First-principles data

Calculations on Se replacing F in Cs2F6GaRb (space group Fm-3m, No. 225) (1/18 substitution) with r2SCAN yield a computed maximum bandgap in the neighbourhood of the Fermi energy of 4.084 eV and a computed energy of the lowest unoccupied state relative to the highest occupied state of 0.000 eV. Calculations on the (11-20) surface of MgScIr2Ga2 (space group P-3m1) (6.5 Å film) with PBEsol yield a near-Fermi-level density of states (DOS, window half-width ≈ 0.2 eV) of 0.440 states/eV per atom. Calculations on Co2Mo2Ru3 (space group P3m1, No. 156) with r2SCAN yield a near-Fermi-level density of states (DOS, window half-width ≈ 0.4 eV) of 0.952 states/eV per atom, a near-E_F spin polarization of -21.12 % and a maximum site-projected spin moment of 2.001 μB. Calculations on the (0 0 1) surface of Mo2TaTi (space group Cmcm, No. 63) (film 4.5 angstroms in thickness) with HSE06 yield an electron work function of 4.64 eV. With HISS, we obtain for a (110)-cut slab of InPdPtY (t ≈ 12 Å, outermost In atoms replaced with Ga) a computed band gap of 0.00 eV. With AM05, we obtain for the (1 1 0) surface of BaPdSn (space group P213, No. 198) (film 10.0 angstroms in thickness) a near-Fermi-level density of states (DOS, window half-width ≈ 0.2 eV) of 0.443 states/eV per atom. Calculations on the (1 0 0) surface of ordered InAs0.5Sb0.5 (space group P4/nmm, No. 129) (film 8.5 angstroms in thickness) with LDA (remark: doubtful) yield a near-Fermi-level density of states (DOS, window half-width ≈ 0.2 eV) of 0.385 states/eV per atom. Calculations on CaO4Pt2 (space group P42/mmc, No. 131) with r2SCAN+rVV10 yield a near-Fermi-level density of states (DOS, window half-width ≈ 0.4 eV) of 0.588 states/eV per atom. With r2SCAN, we obtain for Zr3IrCoNiAl3 (space group P3) an a-axis lattice constant of 6.992 Å and a c lattice constant of 3.448 Å. With r2SCAN, we obtain for a neutral Ni-on-Al antisite (next to 6 Al, 4 Mo and 2 Ni) in TiMoNi2Al4 (space group Pmm2) (32-atom cell, from the pure elements) a formation energy of 0.50 eV. Calculations on Li3TaO4 (space group C2/m) with r2SCAN+D3(BJ)-ATM yield an average volume per atom of 9.2 Å3/atom. When Li3TaO4 (C2/c) is measured, the volume is 9.39 Å³/atom (diffraction). With r2SCAN, we obtain for HITeZr (space group R3m, No. 160) (remark: doubtful: it includes the strain energy of another functional's geometry) a ΔE_f of -1.01 eV/atom.